Calculated properties

DFT-r2SCAN run on Mg2NbN3(130) surface (Imm2, No. 44) finished: ionization potential = 4.6 eV
r2SCAN+U run on TiV2O6 (C2/m, No. 12) finished: mass density = 3.89 g/cm3, E_compound − E_competing phases = 15 meV atom⁻¹
a test of r2SCAN+U's magnetic order (no splitting calculated) run on CeFeInCl6 (P4_2nm, No. 102) (remark: not an altermagnet, but too close in energy to one to be ranked) finished: HSE06-calculated average altermagnetic (AM) splitting of opposite-spin bands = 0.000 eV
DFT-r2SCAN run on ReIrB2 (P-6m2, No. 187), without spin polarization finished: formation energy from the elements = -0.3 eV/atom
r2SCAN+rVV10 run on NiTe3O8(301) surface (Ia-3, No. 206), without spin polarization (remark: may be polar) finished: γ_surf = 1.1 J m⁻²
r2SCAN+rVV10 run on AcSbS3 (Pna2_1, No. 33) finished: formation energy from the elements = -1.5 eV/atom
r2SCAN+U run on FeVO3 (R3c, No. 161) finished: maximum magnetic moment on an individual atom = 3.86 Bohr magnetons, net magnetization = 0.00 T, energy of the lowest non-ferromagnetic order relative to the ferromagnetic state = -165 meV per magnetic atom [expt.: FeVO3 (phase not stated): saturation moment per atom 0.03 μB (4.2 K, at 11 kG, weak net moment, vibrating coil magnetometer)]
diffusion Monte Carlo on cohesion (with LDA's fixed nodes, against r2SCAN+rVV10) run on orthorhombic B6S finished: DMC correction to the cohesive energy = -0.24 eV/atom
DFT-r2SCAN run on Ag2PtZrO5 (C2/m, No. 12) finished: mass density = 7.86 g/cm3, E_compound − E_competing phases = 87 meV atom⁻¹, energy of cohesion = 4.90 eV/atom
DFT-r2SCAN run on Ti2S (P-62m, No. 189) finished: cell volume per atom = 14 Å³/atom [expt.: Ti2S (Pnnm): volume 14.72 Å³/atom (diffraction)]
DFT-r2SCAN run on MgB2O4 (I422, No. 97) finished: magnetic moment per atom = 0.0 μB/atom
r2SCAN+U run on NiMn2O6 (P42/mnm) finished: energy of the lowest non-altermagnetic order relative to the lowest altermagnetic order = -5.8 meV per magnetic atom
DFT-r2SCAN run on Ca2La2O5 (C2/m) finished: mass density = 5.10 g/cm3, E_compound − E_competing phases = 63 meV atom⁻¹, energy of cohesion = 6.33 eV/atom
r2SCAN+U run on NiHf2O5 (P-1) finished: formation energy from the elements = -3.2 eV/atom
r2SCAN+rVV10 run on Ti3AlP4 (P3m1, No. 156) finished: cell volume per atom = 17 Å³/atom
r2SCAN+rVV10 run on NiCoMnMo4B7N7Se2S6Cl6 (P-3, No. 147) finished: magnetic moment per atom = 0.0 μB/atom
DFT-r2SCAN run on ordered Rb1.5K1.5P (P3m1, No. 156) finished: formation energy from the elements = -0.3 eV/atom
DFT-r2SCAN run on Ca2PdZrO6 (P4/mmm) finished: formation energy from the elements = -2.3 eV/atom
DFT-r2SCAN run on Cu2BeO4 (Pnma, No. 62) finished: mass density = 5.38 g/cm3, E_compound − E_competing phases = 60 meV atom⁻¹, energy of cohesion = 4.52 eV/atom
DFT-r2SCAN run on Li7Ni2N3 (P-3m1, No. 164) finished: mass density = 2.69 g/cm3, E_compound − E_competing phases = 4 meV atom⁻¹, energy of cohesion = 3.32 eV/atom
PBEsol+DMFT at 600 K with U = 5 eV and a fixed double counting, paramagnetic run on Pt2NiIn (P4/mmm, No. 123), u: 5.0, double counting: fixed, kelvin: 600 finished: paramagnetic DMFT band gap = 0.0 eV, DMFT mass enhancement = 1.40, γ per formula unit (DMFT) = 14.7 mJ/(mol K²), largest persistent on-site moment along one axis in the paramagnetic DMFT solution = 0.30 Bohr magnetons, largest unscreened (instantaneous) local moment along one axis within DMFT = 1.04 Bohr magnetons
DFT-r2SCAN run on SmScRu2Si2 (P4/nmm, No. 129) finished: formation energy from the elements = -0.8 eV/atom
r2SCAN+rVV10 run on olivine-type Mn2SiSe4 finished: magnetic moment per atom = 0.0 μB/atom
DFT-r2SCAN run on NaFe4Sb12 (P1) finished: bulk modulus B = 38 GPa [expt.: NaFe4Sb12 (filled skutterudite, Im-3): bulk modulus 94 GPa (300 K, high-pressure synchrotron powder XRD)]
DFT-r2SCAN run on GdInO2 (Pmmn, No. 59) finished: mass density = 6.67 g/cm3, E_compound − E_competing phases = 224 meV atom⁻¹, energy of cohesion = 5.51 eV/atom, total density of states (TDOS) at EF = 0.11 per eV per atom
DFT-PBEsol run on HfMoFeCo3Al2 (Pmm2) finished: cell volume per atom = 13 Å³/atom
r2SCAN+rVV10 run on Ga2SiTe5 (C2) finished: magnetic moment per atom = 0.0 μB/atom
DFT-HSE06 run on Na2NiSc2O5 (R3m, No. 160) finished: calculated minimum direct band gap = 4.59 eV
DFT-r2SCAN run on Fe4CoAl4Si (Pm, No. 6) finished: maximum magnetic moment on an individual atom = 2.01 Bohr magnetons, net magnetization = 0.07 T, spin polarization ratio at the Fermi energy (absolute value) = 22 %
DFT-r2SCAN run on LaCoGa6 (P4/mmm, No. 123) finished: bulk modulus B = 92 GPa
DFT-r2SCAN run on ScMgCu4(110) surface (F-43m, No. 216) finished: workfunction = 4.2 eV
DFT-r2SCAN run on ScFeAl2 (Cmcm, No. 63) finished: shear modulus G = 49 GPa, Young's modulus = 127 GPa